Calculated properties

crystal  space group  case  method  remark  vacuum work function [eV]  expt.
Al2NiCo(110) surface  P4/mmm  4.1 Å slab  GGA-PBE  -  4.76  -
2H graphite (C)  -  nanosheet, 1L nanosheet  DFT-LDA  -  4.49  C (graphene, P63/mmc): work function 4.39 eV (monolayer, threshold X-PEEM)
MgLu2Ga  Fm-3m  (110) surface, 10.0 Å film  GGA-PBEsol  -  3.94  -
MoN  P63/mmc  (11-20) surface, 5.6 Å film  DFT-LDA  -  4.48  MoN (phase not stated): work function 5.33 eV (capacitor top electrode material)
ZrN  -  (10-10) slab, approximately 8 Å thick  r2SCAN+rVV10  -  3.75  -
MoAsBr  R3m  nanosheet, N = 4 layers  DFT-LDA  doubtful  5.86  -
MoW2Si6  -  (001) slab, t_film ≈ 10 Å, surface ∥ parent {100}_tet, Hf replacing the outermost W  DFT-LDA  doubtful  4.46  -
Ru(001) surface  Fm-3m  9.5 Å slab  GGA-PBEsol  -  5.08  Ru (P63/mmc): work function 5.52 eV ((001) face, macroscopic work function)
WMoS2Te2  -  V substituting for Mo in a sheet, under +2.4% of biaxial strain in its plane, 25% V  GGA-PBEsol  -  5.13  -
orthorhombic NiGe(100) surface  Pnma  10.8 Å slab  GGA-PBE  -  4.60  -
NbTiSi4(010) surface  Amm2  5.3 Å slab  GGA-PBE  -  4.64  -
Cu  -  (001) slab, ca. 7 Å thick, outermost copper exchanged for ruthenium  GGA-PBEsol  -  5.38  -
rocksalt NiH(110) surface  -  9.1 Å slab  GGA-PBEsol  -  4.57  -
PtSn2  -  (111) film, about 11 Å thick, with In for the outermost Sn  WC  -  4.22  -
Sn2Cr(0001) surface  P6_422  5.0 Å slab  GGA-PBEsol  -  4.17  -
Co2SrAs2(101) surface  I4/mmm  3.7 Å slab  GGA-PBE  -  4.40  -
LiCdPtSn  F-43m  (110) surface, 6.9 Å film  r²SCAN  -  4.15  -
RuCePO(100) surface  P4/nmm  6.0 Å slab  GGA-PBE  -  3.70  -
CuSrBaO3(010) surface  Imm2  6.0 Å slab  DFT-LDA  -  3.05  -
delafossite CoPtO2(11-20) surface  -  5.7 Å slab  rev-vdW-DF2  -  5.14  -
C54 TiGe2(010) surface  -  10.7 Å slab  optB88-vdW  -  4.76  -
Al6MoTi(010) surface  C2/m  7.6 Å slab  GGA-PBE  -  4.39  -
InN  -  (110) film, about 8 Å thick  HSE03  doubtful: this k-mesh is coarse for a metal  4.68  -
NiRuSi4(101) surface  P4/mmm  9.6 Å slab  GGA-PBE  -  4.99  -
NiRu(101) surface  P4/mmm  10.6 Å slab  BLYP  -  4.49  -
Co2NiSi6  I4/mmm  (100) surface, 3.8 Å film  r2SCAN+rVV10  doubtful: the cell's symmetry or starting geometry may have kept it from a lower structure  4.86  -
TaTiGe2Si2(100) surface  C2  4.2 Å slab  r²SCAN  -  4.32  -
In2Au  -  (111) slab, ca. 11 Å thick, outermost indium exchanged for aluminum  DFT-LDA  -  4.48  -
SnZrS4  P2/m  nanosheet, N = 5 layers  rVV10  -  6.54  -
FeNiB  Fmmm  (110) surface, 3.6 Å film  GGA-PBEsol  -  4.62  -
HfZrCN  P3m1  (11-20) surface, 9.6 Å film  r²SCAN  -  3.57  -
Pt2GeSi(100) surface  Pmn2_1  3.6 Å slab  GGA-PBEsol  doubtful  4.94  -